DFT results

## In4Ga2AlP7 in R3m, +1% uniaxial strain along [1-100]
PET-MAD-S 1.6 (machine-learned potential) results
volume: 23 Å³/atom

## UO2Br in Cmcm, +1.6% uniaxial strain along [100]
r²SCAN+D3(BJ) results
volume: 21 Å³/atom
lab value: unstrained UO2Br (Cmcm): volume = 20.63 Å³/atom (diffraction)

## Ni7Pt in Cmmm, orthorhombic, (001)-plane biaxial strain: +0.8%
PBEsol results
volume: 11 Å³/atom

## AgPd in Fd-3m, cubic
EAM (force field) results
volume: 16 Å³/atom

## GeCO4 in I-4, tetragonal
r²SCAN results
volume: 11 Å³/atom

## Bi2AgPd9 in P4/mmm, tetragonal, at 2 GPa
PBEsol results
volume: 16 Å³/atom

## Sn2Cu4Sr in I4/mcm, tetragonal, (001)-plane biaxial strain: +2.4%
HSE12s results
volume: 20 Å³/atom

## Cu4TeSeS6 in P1
PET-OMat-S (machine-learned potential) results
volume: 20 Å³/atom

## In12Cr in Im-3, cubic
HSE06 results
remark: not the ground state
volume: 26 Å³/atom

## ordered CsRbAgP0.5As0.5 in Pm, monoclinic
PET-OMat-S (machine-learned potential) results
volume: 36 Å³/atom

## NiIr3Si2 in Ibam, orthorhombic
PBEsol results
volume: 14 Å³/atom

## FeLa2LiO6 in R-3, rhombohedral, uniaxially strained by -1.5% along [0001]
PBEsol results
remark: not the ground state
volume: 11 Å³/atom

## Al3Co2Mn in P4/mmm, tetragonal
MACE-MPA-0 (machine-learned potential) results
volume: 12 Å³/atom

## Bi2Te3 in P-3m1, trigonal, (0001)-plane biaxial strain: -2%
GFN1-xTB (tight binding) results
volume: 30 Å³/atom
lab value: unstrained Bi2Te3 (R-3m): volume = 33.87 Å³/atom (diffraction)

## Mg2PN3 in Cmc21, +0.75% uniaxial strain along [001]
MACE-MPA-0 (machine-learned potential) results
volume: 11 Å³/atom
lab value: unstrained Mg2PN3 (Cmc21): volume = 10.87 Å³/atom (diffraction)

## A15 PtNb3
optPBE-vdW results
volume: 18 Å³/atom
lab value: volume = 16.96 Å³/atom (diffraction)

## BeHg3STe3 in R3m, rhombohedral
r²SCAN results
volume: 30 Å³/atom

## KAgHgS2 in C2/m
PBEsol results
volume: 26 Å³/atom

## PbFe5 in P4/mmm, tetragonal
r²SCAN+rVV10 results
volume: 14 Å³/atom

## CoTa4 in Ibam, orthorhombic
EAM (force field) results
remark: doubtful: it relaxed to a cell whose proportions differ from the given one's by over 8%
volume: 16 Å³/atom

## C6H10Br2HgN2S4 in P-1, triclinic, at 1.5 GPa
HSE06+D3 results
volume: 13 Å³/atom
lab value: C6H10Br2HgN2S4 (P-1) at ambient pressure: volume = 14.02 Å³/atom (293 K, diffraction)

## CoRu4WMo2 in C2/m, monoclinic, at 10 GPa
r²SCAN results
volume: 14 Å³/atom

## Mo2WAl in P4/mmm
PET-MAD-S 1.6 (machine-learned potential) results
volume: 15 Å³/atom

## Mg2CdHf in P4/mmm, tetragonal
PET-MAD-S 1.6 (machine-learned potential) results
volume: 21 Å³/atom